Simulation summary

compound & space group & system & theory & volume [Å³/atom] & experimental value \\
\hline
Cd6S5Te & #146 & uniaxial [1-100] strain of +1% & PET-OMat-S+D3(BJ) (machine-learned potential) & 26.7 & - \\
dinickel boride & #140 & - & r2SCAN meta-GGA & 8.5 & volume = 8.82 Å³/atom (diffraction) \\
Li4CuCl5 & R3m & - & MACE-MPA-0 (machine-learned potential) & 21.3 & - \\
MoSn3S7Te & P3m1 & - & rev-vdW-DF2 & 22.7 & - \\
MnFe14Al & #65 & - & MACE-MPA-0 (machine-learned potential) & 11.8 & - \\
ordered Zn0.6Cd0.2Hg0.2Se0.2Te0.8 & #6 & uniaxial [010] strain of -1.5% & r2SCAN meta-GGA & 29.8 & - \\
VMn2Ge & #123 & - & DFT (PBEsol) & 11.6 & - \\
Ti2Ir & #140 & - & r2SCAN meta-GGA & 17.0 & - \\
Mo3Ru3Co2 & #25 & - & MACE-MPA-0 (machine-learned potential) & 13.9 & - \\
HfZr2GeO8 & #65 & - & DFT (PBEsol) & 11.8 & - \\
CoPtSi & P4/nmm & - & r2SCAN meta-GGA & 12.6 & - \\
FeMo & #221 & - & r2SCAN meta-GGA & 13.7 & - \\
In3GaAl2As6 & #8 & - & SevenNet-l3i5 (machine-learned potential) & 26.6 & - \\
Al2SiO5 & #58 & at p = 16 GPa & DFT (PBEsol) & 9.9 & Al2SiO5 (Pnnm) at ambient pressure: volume = 10.71 Å³/atom (295 K, diffraction) \\
MnTeS2 & #166 & ε_biax = -2% in the (0001) plane & CHGNet 0.3.0 (machine-learned potential) & 19.0 & - \\
In2AlSe4 & #82 & - & PET-OMat-S (machine-learned potential) & 30.5 & - \\
LiAgGe2 & P-6m2 & - & r2SCAN meta-GGA & 33.8 & - \\
MgCd2Sn2S5 & #166 & - & DFT (PBEsol) & 20.9 & - \\
CdZn2O3 & #156 & - & DFT (PBEsol) & 13.1 & - \\
Hg3Zn3Se4Te2 & #8 & ε_biax = -0.8% in the (100) plane & HSE06 hybrid DFT & 28.0 & - \\
Np2Rh2Sn & P4/mbm & +2% uniaxial strain along [001] & r2SCAN meta-GGA & 21.3 & - \\
TaRh2 & #141 & - & DFT (PBEsol) & 14.7 & - \\
arsenopyrite-type rhodium diantimonide & - & uniaxial [100] strain of -1.2% & PET-MAD-S 1.6 (machine-learned potential) & 22.1 & unstrained RhSb2 (P21/c): volume = 21.58 Å³/atom (diffraction) \\
V3NiGe2Si2 & Pmm2 & - & DFT (PBEsol) & 13.2 & - \\